{"compound": "GaHfTl2", "space_group": "Fmmm, no. 69", "method": "DFT (r2SCAN)", "average volume per atom [Å³/atom]": 22}
{"compound": "ScPd2Pb", "space_group": "Fm-3m", "method": "OFR2", "average volume per atom [Å³/atom]": 18}
{"compound": "GeTiV", "space_group": "Pnma, no. 62", "method": "MACE-MPA-0 (machine-learned potential)", "average volume per atom [Å³/atom]": 15}
{"compound": "AsO4Pd", "space_group": "I41md, no. 109", "method": "r2SCAN+D3(BJ)-ATM", "average volume per atom [Å³/atom]": 10}
{"compound": "Al3Ga2N3As2", "space_group": "C2", "method": "DFT (r2SCAN)", "average volume per atom [Å³/atom]": 15}
{"compound": "MoPt", "space_group": "Pmma", "method": "DFT-PBEsol", "average volume per atom [Å³/atom]": 15}
{"compound": "Cs2NaFeCl6 double perovskite", "space_group": "Fm-3m", "method": "SevenNet-0 (machine-learned potential)", "average volume per atom [Å³/atom]": 29, "experimental value": "volume = 27.64 Å³/atom (300 K, diffraction)"}
{"compound": "Fe5Sb4", "space_group": "I4/m, no. 87", "method": "DFT-PBEsol", "average volume per atom [Å³/atom]": 17}
{"compound": "zinc-blende AlP", "space_group": "F-43m", "method": "optB88-vdW", "average volume per atom [Å³/atom]": 21}
{"compound": "AuPd4", "space_group": "Immm, no. 71", "method": "EAM (force field)", "average volume per atom [Å³/atom]": 15}
{"compound": "beta2-F6Na2Th", "method": "hybrid DFT (HSE06)", "average volume per atom [Å³/atom]": 13}
{"compound": "C3GeSi2", "space_group": "Cm, no. 8", "method": "PET-OMat-S (machine-learned potential)", "average volume per atom [Å³/atom]": 11}